Fe6PtNi (I4/mmm) | PBEsol | mean atomic volume 11.8 Å³ per atom
tetragonal SrAg2S2 (I41/amd, No. 141), +1.5% uniaxial strain along [100] | PBEsol | directional harmonic mean hole mass ⟨1/mh*⟩⁻¹ 0.418 m0 | E_strain 0.855 meV per atom | stress along the uniaxial loading direction (positive for tension) 0.845 GPa
cubic LuAuPd4 (F-43m, No. 216) | PBEsol+U | mean density of states in a window of roughly ±0.2 eV centred on EF 0.611 states/eV per atom
cubic NbCo2Ag (Fm-3m, No. 225) | PBEsol | mean atomic volume 13.2 Å³ per atom
La2PdAs2 (P63/mmc), +1% biaxial strain in the (0001) plane | PET-OMAD-S (machine-learned potential) | E_strain 1.943 meV per atom | average in-plane stress (tensile positive) 1.259 GPa
8H-SiC, -0.8% biaxial strain in the (11-20) plane | HSE06 | theoretical Eg 2.59 eV [measured: unstrained SiC (8H, P63mc): band gap = 2.86 eV (indirect, exciton gap)]
tetragonal Sc5HfAu4 (P4/mmm, No. 123) | AM05 (remark: doubtful: it includes the strain energy of another functional's geometry) | E_form -0.61 eV/atom
SrGaSiH (P3m1), -2.4% biaxial strain in the (10-10) plane | MS2 (remark: doubtful) | directional harmonic mean hole mass ⟨1/mh*⟩⁻¹ 0.595 m0
rhombohedral Sc2Rh4ZnAl (R-3m, No. 166) | r2SCAN+rVV10 | mean density of states in a window of roughly ±0.2 eV centred on EF 0.311 states/eV per atom
rhombohedral Ca2CrRh3 (R-3m, No. 166) | SevenNet-0 (machine-learned potential) | mean atomic volume 18.1 Å³ per atom
orthorhombic ZrCoNi (Cmcm, No. 63), on the lattice of TaCoNi | HSE06 | theoretical Eg 0.00 eV
TaNbW2Co8 (P3m1) | PBEsol | E_form -0.13 eV/atom
ZnO (P3m1) | r2SCAN+D3(BJ) | directional harmonic mean hole mass ⟨1/mh*⟩⁻¹ 0.575 m0 [measured: ZnO (wurtzite, P63mc): hole mass = 0.6 m_e (298 K)]
rhombohedral CoAg (R-3m, No. 166), at 8 GPa | PBEsol | mean atomic volume 13.1 Å³ per atom
LiScRhSb (F-43m) | BLYP | theoretical Eg 0.71 eV
tetragonal W2NiPt (I4/mmm, No. 139) | r2SCAN | E_form -0.02 eV/atom
rhombohedral ZnAl4Sb4S (R3m, No. 160) | SevenNet-0 (machine-learned potential) (remark: without LO-TO splitting) | top zone-centre optical mode 414 cm-1
tetragonal WCo3Si5 (I-4m2, No. 119), -0.8% biaxial strain in the (001) plane | GFN1-xTB (tight binding) | E_strain 1.118 meV per atom | average in-plane stress (tensile positive) -1.480 GPa
TiSe2 (P63mc) | TM | mean density of states in a window of roughly ±0.2 eV centred on EF 0.302 states/eV per atom
rhombohedral Sr4N2FI (R-3m, No. 166) | AM05 | electron effective mass 0.31 m0
tetragonal RhNi6Cu (P4/mmm, No. 123) | PET-OMat-S (machine-learned potential) (remark: without LO-TO splitting) | top zone-centre optical mode 276 cm-1
ZrTiPt2Si2 (P-4m2) | rSCAN | directional harmonic mean hole mass ⟨1/mh*⟩⁻¹ 0.579 m0
rhombohedral Bi3AsS2Te4 (R3m, No. 160) | r2SCAN | directional harmonic mean hole mass ⟨1/mh*⟩⁻¹ 0.496 m0
monoclinic Ni3PdTe8 (C2/m, No. 12) | PBEsol | E_form -0.29 eV/atom
orthorhombic CoPd5 (Cmmm, No. 65) | PBEsol | mean atomic volume 14.0 Å³ per atom
Mo2InGaO8 (Imm2) | PBEsol | mean density of states in a window of roughly ±0.4 eV centred on EF 0.379 states/eV per atom | spin polarisation in the vicinity of the Fermi level 39.85 % | maximum local spin moment 0.554 μ_B
MgV2O2F8 (C2/m) | HSE06+D3 | mean atomic volume 14.3 Å³ per atom
tetragonal SrEuAu4Sn4 (P4mm, No. 99) | PBEsol (remark: doubtful: the k-mesh, or the interpolation on it, may be too coarse) | mean density of states in a window of roughly ±0.2 eV centred on EF 0.902 states/eV per atom
HfTaW6S12Se4 (Imm2) | rVV10 | mean atomic volume 19.8 Å³ per atom
Nb3VO10 (P1) | r2SCAN | mean atomic volume 11.6 Å³ per atom
orthorhombic NiTiO3 (Pnma, No. 62) | r2SCAN | mean atomic volume 9.8 Å³ per atom [measured: NiTiO3 (R-3): volume = 10.11 Å³/atom (diffraction)]
hexagonal Zr3PtNiCuAl3 (P-6, No. 174) | HSE06 | E_form -0.80 eV/atom